We ran r2SCAN on PbLaCsF6 [P3, No. 143] (remark: without LO-TO splitting) and found that its top optical phonon is 388 cm-1.
We ran MACE-MPA-0 (machine-learned potential) on Sn2Ir2Zn [P-3m1, No. 164] (remark: without LO-TO splitting) and found that its top optical phonon is 175 cm-1.
When TaCoCu4 [F-43m] is calculated with r2SCAN (remark: doubtful: a missing or small moment may come from starting with too little spin, or none; without LO-TO splitting), the top optical phonon is 418 cm-1.
We ran PBEsol on TiSiO4 [P2/c] (remark: without LO-TO splitting) and found that its top optical phonon is 841 cm-1.
We ran MACE-MPA-0 (machine-learned potential) on Ga5FeLa [P4/mmm, No. 123] (remark: not the ground state; without LO-TO splitting) and found that its top optical phonon is 236 cm-1.
When Mo2WS5Te [P3m1, No. 156] is calculated with rVV10 (remark: without LO-TO splitting), the top optical phonon is 433 cm-1.
When SnGaAu [F-43m, No. 216] is calculated with r2SCAN (remark: without LO-TO splitting), the top optical phonon is 132 cm-1.
When B5Bi2As2Sb [R3m] is calculated with MACE-MPA-0 (machine-learned potential) (remark: without LO-TO splitting), the top optical phonon is 504 cm-1.
When YInO3 (P63cm) at ambient pressure is measured, the highest zone-centre phonon is 611 cm⁻¹ (powder, 295 K, Raman). We ran r2SCAN on YInO3 [Pnma] (at 4.5 GPa) (remark: without LO-TO splitting) and found that its top optical phonon is 648 cm-1.
We ran PET-OMat-S+D3(BJ) (machine-learned potential) on CaCdSe2 [R-3m] (remark: without LO-TO splitting) and found that its top optical phonon is 207 cm-1.
We ran r2SCAN on Sn5Ge2Si3 [Imm2, No. 44] (-2.4% (100) biaxial strain, out-of-plane dimension fixed) (remark: without LO-TO splitting) and found that its top optical phonon is 428 cm-1.
When SrHgCu2As2 [P-3m1] is calculated with r2SCAN (remark: without LO-TO splitting), the top optical phonon is 184 cm-1.
When YHf2N3 [P-3m1] (+1% uniaxial strain along [0001]) is calculated with r2SCAN (remark: without LO-TO splitting), the top optical phonon is 522 cm-1.
When AlCd3ScO6 [R3m, No. 160] (at 8 GPa) is calculated with HSE06 (remark: without LO-TO splitting), the top optical phonon is 765 cm-1.
We ran r2SCAN on Ga2Al2AsSb3 [P3m1] (+2% biaxial strain in the (11-20) plane, other dimensions held) (remark: without LO-TO splitting) and found that its top optical phonon is 316 cm-1.
When Al5As4Sb [I-4m2] is calculated with PET-MAD-S 1.6 (machine-learned potential) (remark: without LO-TO splitting), the top optical phonon is 386 cm-1.
We ran PET-OMat-S (machine-learned potential) on CuPdO2 [R-3m, No. 166] (remark: without LO-TO splitting) and found that its top optical phonon is 578 cm-1.
When Pt2Mg2Sr2Si3Ge [C2, No. 5] is calculated with PET-MAD-S 1.6 (machine-learned potential) (remark: without LO-TO splitting), the top optical phonon is 376 cm-1.
We ran r2SCAN on NiAu2CuSn2 [Immm] (+0.75% uniaxial strain along [001]) (remark: without LO-TO splitting) and found that its top optical phonon is 185 cm-1.
When NiK2Sr2O2S2 [I4/mmm, No. 139] is calculated with MACE-MPA-0 (machine-learned potential) (remark: without LO-TO splitting), the top optical phonon is 390 cm-1.
We ran r²SCAN+D3(BJ) on TaSe2 [P-6m2] (-2% biaxial strain in the (0001) plane) (remark: without LO-TO splitting) and found that its top optical phonon is 280 cm-1.
When CoBa3N2O [P4/mmm, No. 123] is calculated with HSE06 (remark: without LO-TO splitting), the top optical phonon is 733 cm-1.
When GaFe5 [C2/m, No. 12] (uniaxially strained by +1.6% along [010]) is calculated with r2SCAN (remark: without LO-TO splitting), the top optical phonon is 317 cm-1.
We ran SevenNet-l3i5 (machine-learned potential) on Ag2Y2Sr3O5Se2 [I4/mmm, No. 139] (remark: without LO-TO splitting) and found that its top optical phonon is 654 cm-1.
When AlPtSr2 [R3m, No. 160] (uniaxially strained by +1% along [11-20]) is calculated with r2SCAN (remark: without LO-TO splitting), the top optical phonon is 298 cm-1.
When N2 (Pa-3) is measured, the highest zone-centre phonon is 2328 cm⁻¹ (Raman). We ran HSE06+D3 on N [P63/mmc, No. 194] (remark: without LO-TO splitting) and found that its top optical phonon is 2556 cm-1.
When Sr2GeO4 [I4/mmm, No. 139] (+1.5% equibiaxial strain in (001)) is calculated with PBEsol (remark: without LO-TO splitting), the top optical phonon is 570 cm-1.
We ran PBEsol on NbAlBa2O6 [Fm-3m, No. 225] (uniaxial strain ∥ [111]: +2.4%, transverse dimensions constant) (remark: without LO-TO splitting) and found that its top optical phonon is 734 cm-1.
When Sc2GeSb2Te7 [P-3m1, No. 164] is calculated with r²SCAN+rVV10 (remark: without LO-TO splitting), the top optical phonon is 241 cm-1.
We ran HSE06 on AuPt [R-3m, No. 166] (remark: without LO-TO splitting) and found that its top optical phonon is 166 cm-1.
We ran LDA on Cu3PSe4 [P-43m] (remark: without LO-TO splitting) and found that its top optical phonon is 312 cm-1.
When ZnPbRb2F6 [Fm-3m, No. 225] is calculated with PBEsol (remark: without LO-TO splitting), the top optical phonon is 475 cm-1.